Simulation summary

Ga2AlAs2Sb in Imm2, orthorhombic, uniaxial [100] strain of +2.25%, laterally clamped
functional: DFT (r2SCAN)
energy relative to the unstrained cell: 4.685 meV/atom
uniaxial stress, positive in tension: 2.717 GPa

elpasolite-type Cs2AgInF6, -3% strain applied along the [001] axis
functional: DFT (PBE)
remark: doubtful
hole mass (harmonic mean over directions): 1.855 m_e

Ce2SrPbO6 in R3, rhombohedral, -3% biaxial strain parallel to (11-20)
functional: MACE-MPA-0 (machine-learned potential)
energy relative to the unstrained cell: 12.51 meV/atom
mean in-plane stress, positive in tension: -4.153 GPa

ScTaO4 in I4_1md, tetragonal
functional: BLYP
calculated band gap: 3.3 eV

ReSSe, 2D sheet
functional: DFT (PBEsol)
density of states within about 0.2 eV of the Fermi level: 0.267 states/eV per atom

SiSn in R3m, rhombohedral, (0001) biaxial strain, ε∥ = -1.5%, ε⊥ = 0
functional: DFT (PBE)
density of states within about 0.2 eV of the Fermi level: 0.116 states/eV per atom
mean in-plane stress, positive in tension: -1.963 GPa

Li2TaNbS6 in R3, rhombohedral
functional: MACE-MPA-0 (machine-learned potential)
volume: 20 Å³ per atom

Ti2GeO6 in C2, monoclinic
functional: DFT (LDA)
remark: doubtful
electron effective mass: 1.82 electron masses

ZnZrO3 in R3c, rhombohedral
functional: rigid-ion Morse (force field)
remark: without LO-TO splitting
highest zone-center phonon: 866 cm⁻¹

MgCdSn2O6 in R3
functional: DFT (LDA)
volume: 12 Å³ per atom

w-BN in P63mc, +2.4% uniaxial strain along [1-100], other dimensions held
functional: DFT (PBEsol)
hole mass (harmonic mean over directions): 0.690 m_e

LiC in Immm, orthorhombic, -1% biaxial strain parallel to (001)
functional: DFT (PBE)
volume: 12 Å³ per atom
expt.: unstrained LiC (Immm): volume = 11.99 Å³/atom (diffraction)

alpha-Si3N4 in P31c, -0.8% uniaxial strain along [11-20]
functional: GFN1-xTB (tight binding)
calculated smallest direct gap: 4.833 eV
expt.: unstrained Si3N4 (P31c): optical gap = 5.6 eV (powder, diffuse reflectance edge)

B20 NiSi
functional: SevenNet-l3i5 (machine-learned potential)
lowest optical phonon at the zone centre (negative if imaginary): 119.2 cm⁻¹

W3GeSi5 in Imm2, orthorhombic, +0.8% biaxial strain parallel to (001)
functional: PET-MAD-S 1.6 (machine-learned potential)
volume: 14 Å³ per atom

TaTiWMo in Pmmn, -3% uniaxial strain along [100]
functional: DFT (PBEsol)
density of states within about 0.2 eV of the Fermi level: 1.001 states/eV per atom
energy relative to the unstrained cell: 11.20 meV/atom
uniaxial stress, positive in tension: -7.452 GPa